LiMo2O5(AsO4) (Pmmn): theory against experiment

Volume. In the lab it is 14.20 Å³/atom (298 K, diffraction). Calculations give 14.17 Å³/atom with r²SCAN and 14.05 Å³/atom with r²SCANh.